* Ni3PtAs8 (R-3): DFT-PBEsol bulk modulus B 137 GPa
* ordered Hf<sub>0.5</sub>Ti<sub>0.5</sub>C (P4/mmm, No. 123): MACE-MPA-0 (machine-learned potential) bulk modulus B 245 GPa
* AsCd<sub>2</sub>Cl (P3m1, No. 156): PET-MAD-S 1.6 (machine-learned potential) bulk modulus B 32 GPa
* AlAsGaN (P222<sub>1</sub>, No. 17): DFT-r2SCAN bulk modulus B 112 GPa
* ordered InP<sub>0.5</sub>As<sub>0.5</sub> (Pmn2<sub>1</sub>, No. 31): GFN1-xTB (tight binding) bulk modulus B 60 GPa
* ordered Si<sub>0.5</sub>Sn<sub>0.25</sub>Ge<sub>0.25</sub> (P31m, No. 157): GFN1-xTB (tight binding) bulk modulus B 77 GPa
* Cd<sub>6</sub>S<sub>3</sub>SeTe<sub>2</sub> (P31m, No. 157): Stillinger-Weber (force field) bulk modulus B 52 GPa
* CdCs<sub>2</sub>O<sub>6</sub>S<sub>2</sub> (R-3m, No. 166): SevenNet-l3i5+D3(BJ) (machine-learned potential) bulk modulus B 32 GPa
* AlN (P-6m2, No. 187): r2SCAN+rVV10 bulk modulus B 108 GPa [experiment: AlN (P63mc): bulk modulus 200 GPa (polycrystal, ultrasonic)]
* AgCaGeY (C2/m, No. 12): MACE-MPA-0 (machine-learned potential) bulk modulus B 52 GPa
* Cu: EAM (force field) bulk modulus B 139 GPa [experiment: bulk modulus 137.3 GPa (fcc, 300 K, resonant ultrasound spectroscopy)]
* AlAsGa<sub>2</sub>P<sub>2</sub> (Cm, No. 8): PET-MAD-S 1.6 (machine-learned potential) bulk modulus B 74 GPa
* LiPdPt<sub>3</sub> (P2/m, No. 10): PET-OMat-S (machine-learned potential) bulk modulus B 174 GPa
* Se<sub>2</sub>SnZn (R3m, No. 160): PET-OMat-S+D3(BJ) (machine-learned potential) bulk modulus B 28 GPa
* C<sub>2</sub>Hf<sub>4</sub>N<sub>4</sub>NbZr (Amm2, No. 38): PET-OMAD-S (machine-learned potential) bulk modulus B 253 GPa
* NiRu<sub>3</sub>Si<sub>8</sub> (Pm-3m, No. 221): DFT-PBEsol bulk modulus B 176 GPa